Computed values

According to rSCAN, ordered AlP0.75As0.25 [Amm2, No. 38] (+1.2% axial strain in the [010] direction) has a volume of 21 Å³ per atom.
At the DFT-PBEsol level, ZrTi2O6 [C2, No. 5] (biaxially strained by -1.5% in the (100) plane) shows a volume of 20 Å³ per atom.
At the DFT-PBEsol level, SrMnIn2 [P4/nmm, No. 129] shows a volume of 27 Å³ per atom.
At the DFT-PBEsol level, TiSiN2O [Cc, No. 9] (biaxially strained by +2.4% in the (001) plane) shows a volume of 14 Å³ per atom.
At the PET-OMat-S+D3(BJ) (machine-learned potential) level, La2Ti2O7 [Cmc21] (-1.2% uniaxial strain along [010]) shows a volume of 13 Å³ per atom. Experiment gives unstrained La2Ti2O7 (P21) a volume of 12.65 Å³/atom (diffraction).
According to DFT (LDA), rock-salt lead(II) selenide [Fm-3m, No. 225] (at 1 gigapascals) has a volume of 27 Å³ per atom. Measurements on PbSe (Fm-3m) at ambient pressure find a volume of 28.71 Å³/atom (diffraction).
According to PET-OMAD-S (machine-learned potential), LiAg3O2 [Ibam, No. 72] (biaxially strained by +0.75% in the (001) plane) has a volume of 14 Å³ per atom. When unstrained LiAg3O2 (Ibam) is measured, the volume is 14.10 Å³/atom (diffraction).
At the DFT-PBE level, Y2CrSn8 [P4/mmm] shows a volume of 25 Å³ per atom.
According to DFT (r2SCAN), cubic BTO (Imma input cell, applied pressure 4 GPa) has a volume of 12 Å³ per atom. As measured, BaTiO3 (Pm-3m) at ambient pressure has a volume of 12.87 Å³/atom (diffraction).
According to DFT-PBEsol, NdLiOS [P4/nmm, No. 129] has a volume of 16 Å³ per atom.
At the DFT (LDA) level, zinc-blende gallium(III) nitride shows a volume of 12 Å³ per atom. When GaN (P63mc) is measured, the volume is 11.52 Å³/atom (diffraction).
According to DFT-PBE, TiTaGe4 [F222, No. 22] has a volume of 16 Å³ per atom.
According to DFT-PBEsol, Mg3Ru2 [P4_132, No. 213] has a volume of 16 Å³ per atom. Measurements on Mg3Ru2 (P4132) find a volume of 16.63 Å³/atom (diffraction).
At the WC level, VPO5 [C2/c] shows a volume of 11 Å³ per atom. Experiment gives VPO5 (Pnma) a volume of 11.87 Å³/atom (diffraction).
At the DFT (r2SCAN) level, PtPdNi2Si4 [Pm, No. 6] shows a volume of 13 Å³ per atom.
At the PBE+U level, Ni5BiO8 [R-3m, No. 166] shows a volume of 11 Å³ per atom.
At the PET-MAD-S 1.6 (machine-learned potential) level, BaHfGe2Cl [Cc, No. 9] shows a volume of 26 Å³ per atom.
At the DFT-PBE level, Ti3Ru5RhAl3 [P4mm] (+4.5% uniaxial strain along [100]) shows a volume of 14 Å³ per atom.
According to DFT-PBE, MnFe2CoNi8 [P4/mmm, No. 123] (-3% axial strain in the [001] direction) has a volume of 11 Å³ per atom.
At the DFT-PBE level, ordered Cd0.75Zn0.25O [Imm2, No. 44] shows a volume of 15 Å³ per atom.
At the DFT-PBE level, ordered MgS0.25Te0.75 [P-4m2, No. 115] (biaxially strained by +0.75% in the (001) plane) shows a volume of 31 Å³ per atom.
At the Stillinger-Weber (force field) level, CdZnSSe [P3m1, No. 156] (biaxially strained by +0.5% in the (0001) plane) shows a volume of 24 Å³ per atom.
According to PET-MAD-S 1.6 (machine-learned potential), petříčekite (copper diselenide) (biaxially strained by -1.6% in the (001) plane) has a volume of 19 Å³ per atom. When unstrained CuSe2 (Pnnm) is measured, the volume is 20.40 Å³/atom (diffraction).
At the DFT-PBEsol level, InB4As5 [R3m] shows a volume of 16 Å³ per atom.